Computed values

## HfH (P-3m1)
r2SCAN meta-GGA results
formation enthalpy: -0.3 eV/atom

## calcium dihydride (P4/nmm)
r2SCAN meta-GGA results
formation enthalpy: -0.6 eV/atom
measured: CaH2 (Pnma): formation enthalpy = -195 kJ/mol (single crystal, 298 K)

## rhombohedral antimony(III) iodide
r2SCAN+rVV10 results
formation enthalpy: -0.4 eV/atom
measured: formation enthalpy = -100.4 kJ/mol (298 K)

## MgH3SCl3 (Pm)
r2SCAN meta-GGA results
formation enthalpy: -1.0 eV/atom